DFT results

Within PBEsol, TiWMn [I4mm] (+1% biaxial strain in the (110) plane) is found to have a theoretical band-gap energy of 0.00 eV.
ordered Ga2Sb1.5As3.5 [R3] was studied in r2SCAN, where its theoretical band-gap energy equals 0.24 eV.
Within rVV10, tungsten disulfide [P-6m2] is found to have a theoretical band-gap energy of 1.17 eV. Experimentally, WS2 (P-6m2) has an optical gap of 2.0 eV (film, 1 layer, photoluminescence).
BeCdHgSe3 [P3m1] (-0.5% biaxial strain in the (0001) plane) was studied in ωB97X, where its theoretical band-gap energy equals 5.61 eV.
Within r2SCAN-L, ordered Ba0.25Ca0.75O [Cmmm] (at 3 GPa) is found to have a theoretical band-gap energy of 2.88 eV.
Within SCAN, YSc2AlN4 [C2/m] is found to have a theoretical band-gap energy of 0.76 eV.
GdPt3Ge [P4mm] was studied in r2SCAN, where its theoretical band-gap energy equals 0.00 eV.
Mn8C [Fm-3m] was studied in PBEsol+SOC (remark: doubtful), where its theoretical band-gap energy equals 0.00 eV.
C6Br2N4S2 [P21/c] (at 6 GPa) was studied in LDA, where its theoretical band-gap energy equals 0.70 eV.
Ta3Co2Ga3 [P-62m] was studied in vdW-DF3-opt1, where its theoretical band-gap energy equals 0.00 eV.
Within WC, lithium thioantimonite [R-3] (-2% biaxial strain in the (0001) plane) is found to have a theoretical band-gap energy of 1.83 eV.
TaPt [Pmma] was studied in r2SCAN, where its theoretical band-gap energy equals 0.00 eV. Experiment gives TaPt (phase not stated) a band gap of 0 eV (a metal, no gap).
Cd3GeS3Te [Amm2] (-1.5% biaxial strain in the (001) plane) was studied in HSE06, where its theoretical band-gap energy equals 1.52 eV.
Within LDA, Fe6Co [R-3m] (at 1.5 GPa) is found to have a theoretical band-gap energy of 0.00 eV.
Within HSE06, Pb3ZnSe4 [P-43m] is found to have a theoretical band-gap energy of 0.49 eV.
K2LaNb5O15 [P4/mbm] (-2.4% biaxial strain in the (001) plane) was studied in BEEF-vdW, where its theoretical band-gap energy equals 1.96 eV.
C14H12CoN2O10 [P-1] (at 8 GPa) was studied in HSE06, where its theoretical band-gap energy equals 0.00 eV.
Within evGW@r2SCAN, NaScTe2 [P63/mmc] is found to have a theoretical band-gap energy of 2.20 eV. Experimentally, NaScTe2 (R-3m) has a band gap of 1.2 eV (powder, optical absorption).
YNi4Cd [F-43m] (+1% biaxial strain in the (001) plane) was studied in SCAN+rVV10, where its theoretical band-gap energy equals 0.00 eV.
NiAuAgIn2 [P3m1] (-3% uniaxial strain along [11-20], other dimensions held) was studied in PBEsol, where its theoretical band-gap energy equals 0.00 eV.
Within MGGAC, WPd7Pt [Imm2] is found to have a theoretical band-gap energy of 0.00 eV.
Within vdW-DF2, CsNaZnS2 [C2/c] (+1.5% uniaxial strain along [100]) is found to have a theoretical band-gap energy of 2.47 eV.
NiIr2Si2 [P-3m1] was studied in r2SCAN, where its theoretical band-gap energy equals 0.00 eV.
Within SCAN, Mg2Pb5S5Se2 [R3m] is found to have a theoretical band-gap energy of 0.42 eV.